DFT results

compound	space group	case	theory	remark	result	expt.
PrScAgZn	P4mm	-	SevenNet-0 (machine-learned potential)	-	shear modulus (Hill average) 16.24 GPa; Young's modulus (Hill average) 44.57 GPa; elastic constant C11 72.62 GPa; elastic constant C12 49.95 GPa; elastic constant C13 49.43 GPa; elastic constant C33 79.74 GPa	-
ordered Sn<sub>0.5</sub>Ge<sub>0.5</sub>PbSe<sub>2</sub>	P4/mmm	-	PBEsol	-	calculated band gap 0.00 eV	-
ScSbSeTe<sub>2</sub>	R3m	-	LDA	doubtful	density of states within about 0.2 eV of the Fermi level 0.020 states/eV per atom	-
NbAsP	C2/m	-	r2SCAN	-	formation energy -0.69 eV per atom	-
cubic zirconium(IV) carbide	-	-	PBEsol	-	lattice constant a 4.664 Å	a = 4.683 Å (NaCl type, 296 K)
MoPt2-type VPt2	Immm	-	rev-vdW-DF2	-	volume 14.5 Å³ per atom	volume 14.39 Å³/atom (diffraction)
ordered GaSe<sub>0.875</sub>S<sub>0.125</sub>	-	two-dimensional crystal	PBEsol	-	electron affinity 3.84 eV	-
bcc gold	-	substitutional Mn, 1 of 32 replaced	PBEsol	-	substitution energy 2.04 eV	-
ordered GaP<sub>0.5</sub>As<sub>0.25</sub>Sb<sub>0.25</sub>	R3m	-	r2SCAN	-	formation energy -0.37 eV per atom	-
disilver selenide (Ag<sub>2</sub>Se)	Cmcm	(1 0 0) surface, 4.5 Å thick layer	RPBE	-	ionization potential 5.13 eV	-
Cd<sub>3</sub>Zn<sub>3</sub>S<sub>5</sub>Te	P3m1	-	PBE0	-	calculated widest gap near the Fermi level 1.780 eV; calculated gap between filled and empty levels 1.780 eV	-
trigonal tellurium	-	neutral vacancy, 27-atom simulation cell	PBE+D3(BJ)	-	calculated gap between filled and empty levels 0.000 eV	-
Ge2SiC	Cm	-	PBEsol	-	density of states within about 0.4 eV of the Fermi level 0.089 states/eV per atom	-
ordered Cd<sub>0.4</sub>Zn<sub>0.6</sub>S<sub>0.8</sub>Se<sub>0.2</sub>	Cm	neutral vacant Zn site (site 3 of 3), 30-atom simulation cell	PBEsol	-	calculated widest gap near the Fermi level 1.246 eV; calculated gap between filled and empty levels 0.000 eV	-
Co<sub>3</sub>Al<sub>8</sub>	C2/m	(1 0 0) surface, 4.0 Å thick layer	r2SCAN	-	work function 4.32 eV	-
ordered Ge<sub>0.25</sub>Si<sub>0.75</sub>O<sub>2</sub>	P2/m	P replacing O (site 1 of 4), x_P = 6.25%	HSE06@PBE	-	calculated widest gap near the Fermi level 1.357 eV; calculated gap between filled and empty levels 1.314 eV; net spin moment of the cell 1 μB; largest spin moment on one atom 0.288 μB	-